DFT results

1. CaCuAg (Imma): DFT-PBEsol (remark: doubtful) EPC constant λ 0.360
2. Ag, +2% uniaxial strain along [110], other dimensions held: DFT-r2SCAN EPC constant λ 0.155, electron mean free path at 300 K 45.22 nm [experimental value: unstrained Ag (Fm-3m): electron–phonon coupling constant 0.1 (empirical, from tunnelling, Tc and specific heat)]
3. cubic ReO3: DFT-r2SCAN EPC constant λ 0.232, electron mean free path at 300 K 22.93 nm
4. InLu3N (Pm-3m), on the lattice of Sc3InN: DFT-PBEsol EPC constant λ 0.199, electron mean free path at 300 K 12.64 nm
5. Ru2TaZr (Fm-3m): DFT-r2SCAN (remark: doubtful: two programs disagree under PBEsol) EPC constant λ 0.812
6. Hf2Ge (I4/mcm), +4.5% uniaxial strain along [100]: DFT-r2SCAN EPC constant λ 0.319, electron mean free path at 300 K 9.337 nm
7. TiNbTaN3 (Amm2), on the lattice of TaNbVN3: DFT-PBEsol EPC constant λ 0.258, electron mean free path at 300 K 6.812 nm [experimental value: unstrained TiNbTaN3 (alloy, Fm-3m): electron–phonon coupling constant 0.61 (by McMillan's formula, McMillan formula from Tc and calorimetric Debye temperature)]
8. GaCa3N (Pm-3m): DFT-r2SCAN (remark: doubtful: two programs disagree under PBEsol) EPC constant λ 0.352